DFT results

Q: What does PET-OMAD-S (machine-learned potential) give for Li3V3S5Se (space group Cm) ((001) plane strained biaxially by +1.5%)?
A: The mean atomic volume is 14.8 Å3/atom.

Measurements on ScAs (Fm-3m) find a volume of 20.39 Å³/atom (diffraction).
Q: What does r2SCAN+rVV10 give for NaCl-type ScAs?
A: The mean atomic volume is 20.4 Å3/atom.

In experiments on PtSi (Pnma), the volume is 14.79 Å³/atom (diffraction).
Q: What does MACE-MPA-0 (machine-learned potential) give for PtSi (space group Pm-3m)?
A: The mean atomic volume is 14.5 Å3/atom.

Task: estimate the PBE result for Cu3Al (space group Pmmn).
Answer: mean atomic volume 12.5 Å3/atom

Measurements on unstrained KNbO3 (P4mm) find a volume of 12.98 Å³/atom (diffraction).
Task: estimate the LAK result for cubic perovskite KNbO3 ((001) plane strained biaxially by -1%).
Answer: mean atomic volume 12.8 Å3/atom

Task: estimate the PET-MAD-S 1.6+D3(BJ) (machine-learned potential) result for Ag2LiCl2Br (space group P3m1) ((0001) plane strained biaxially by +3%).
Answer: mean atomic volume 21.0 Å3/atom

Q: What does PBE give for InAlO3 (space group R32)?
A: The mean atomic volume is 10.9 Å3/atom.

Q: What does PBEsol give for Cd3SeTe2 (space group P3m1) (P3m1 site ordering, fraction of unlike pairs = 17%)?
A: The mean atomic volume is 31.9 Å3/atom.

Q: What does PBEsol give for HfZr2O6 (space group C2) ([100] axis strained uniaxially by +1.2%)?
A: The mean atomic volume is 24.9 Å3/atom.

Task: estimate the r2SCAN result for Ta2Nb3N5 (space group C2/m) (under 8 GPa pressure).
Answer: mean atomic volume 10.5 Å3/atom

Task: estimate the r2SCAN result for HfZr3N4 (space group C2/m) ([100] axis strained uniaxially by -2%).
Answer: mean atomic volume 11.8 Å3/atom

Q: What does MACE-MPA-0 (machine-learned potential) give for ZrWTe8 (space group P422)?
A: The mean atomic volume is 30.2 Å3/atom.

Task: estimate the LDA result for HfSnS3Se (space group P3m1).
Answer: mean atomic volume 21.8 Å3/atom

Q: What does PET-MAD-S 1.6 (machine-learned potential) give for NbSi2C3 (space group P3m1)?
A: The mean atomic volume is 11.6 Å3/atom.

Task: estimate the r2SCAN result for ZrTa2C3 (space group P-3m1) ((0001) plane strained biaxially by +3.6%).
Answer: mean atomic volume 12.3 Å3/atom

When unstrained TiO2 (P42/mnm) is measured, the volume is 10.39 Å³/atom (diffraction).
Task: estimate the GFN1-xTB (tight binding) result for rutile TiO2 ((100) plane strained biaxially by -1.5%).
Answer: mean atomic volume 9.1 Å3/atom